Calculated properties

We ran r²SCAN on intermetallic Fe5Pt2 (R-3m, no. 166) and found that its volume per atom is 13.1 Å³/atom.
When strontium cobalt selenide (Sr2CoSe4) (P21/c, no. 14) is calculated with r²SCAN, the volume per atom is 26.3 Å³/atom.
We ran r2SCAN+rVV10 on intermetallic KHgSn (C2/m, no. 12) and found that its volume per atom is 29.9 Å³/atom.
We ran r2SCAN+U on copper vanadium oxide (Cu3VO3) (P-31m, no. 162) and found that its volume per atom is 11.2 Å³/atom.
When magnesium manganese tantalum selenide (MgMnTa2Se6) (Imm2, no. 44) is calculated with r2SCAN+rVV10, the volume per atom is 21.7 Å³/atom.
We ran r2SCAN+U on iron molybdenum oxide (Fe2MoO6) (R3m, no. 160) and found that its volume per atom is 13.7 Å³/atom.
When Ge2TeS6 (Cc, no. 9) is calculated with r2SCAN+rVV10, the volume per atom is 25.4 Å³/atom.
When magnesium indium nitride (Mg3InN3) (P2/m, no. 10) is calculated with r²SCAN, the volume per atom is 13.4 Å³/atom.
When CaLaCo2Ru2 (Imm2) is calculated with GGA-PBEsol, the volume per atom is 16.6 Å³/atom.
When AlHf3N5 (P63/mmc) is calculated with r²SCAN, the volume per atom is 11.7 Å³/atom.
We ran HSEsol on lithium silver fluoride (LiAg2F6) (Pc, no. 7) and found that its volume per atom is 12.7 Å³/atom.
We ran r²SCAN on intermetallic CrAgIn8 (Pm-3m, no. 221) and found that its volume per atom is 26.3 Å³/atom.
We ran r²SCAN on Mo3Cr (P4/nmm) and found that its volume per atom is 15.1 Å³/atom.
When Ag3GaI4 (Cm) is calculated with r2SCAN+rVV10, the volume per atom is 33.3 Å³/atom.
When Hg2SiOF6 (Fd-3m, no. 227) is calculated with r²SCAN, the volume per atom is 12.1 Å³/atom.
When V2MnCo3Si2 (Pn-3m) is calculated with r²SCAN, the volume per atom is 11.1 Å³/atom.
When Tm5ZrMnCo9Si2 (R3m, no. 160) is calculated with r²SCAN, the volume per atom is 15.1 Å³/atom.
When intermetallic Ta2MoFe6 (P63mc, no. 186) is calculated with r²SCAN, the volume per atom is 13.3 Å³/atom.
We ran r²SCAN on Co3Pd2O7 (P3) and found that its volume per atom is 9.7 Å³/atom.
We ran r²SCAN on scandium tin germanide (Sc2SnGe) (Imma, no. 74) and found that its volume per atom is 21.4 Å³/atom.
When BiSbF (P1, no. 1) is calculated with r2SCAN+rVV10, the volume per atom is 24.4 Å³/atom.
We ran HSEsol on cesium calcium selenide (Cs2CaSe2) (Ibam, no. 72) and found that its volume per atom is 40.7 Å³/atom.
When palladium titanium oxide (PdTiO4) (P21/c, no. 14) (no spin) is calculated with r²SCAN, the volume per atom is 10.4 Å³/atom.
We ran r²SCAN on full-Heusler Rh2MnGe and found that its volume per atom is 13.8 Å³/atom.
We ran r²SCAN on Ba2LaTi3H3O6 (P-3m1, no. 164) and found that its volume per atom is 12.7 Å³/atom.
We ran r2SCAN+rVV10 on palladium aluminate (PdAl2O4) (P2/m, no. 10) and found that its volume per atom is 10.2 Å³/atom.
We ran HSE on zinc-blende gallium arsenide and found that its volume per atom is 22.9 Å³/atom. Experimentally, GaAs (F-43m) has a volume of 22.59 Å³/atom (diffraction).
We ran r²SCAN on SrCuS2O6 (P21, no. 4) and found that its volume per atom is 13.6 Å³/atom.
When Ba3Fe6O6(AsO3)2(AsO4)2 (P-1) is calculated with r2SCAN+U, the volume per atom is 15.0 Å³/atom.
We ran r2SCAN+rVV10 on Sn2SiO4 (P2, no. 3) and found that its volume per atom is 17.0 Å³/atom.
We ran r²SCAN on In2Mo3N6 (P63/mcm) and found that its volume per atom is 11.4 Å³/atom.
We ran r²SCAN on ZrTiGe2N5 (Cmcm, no. 63) and found that its volume per atom is 10.2 Å³/atom.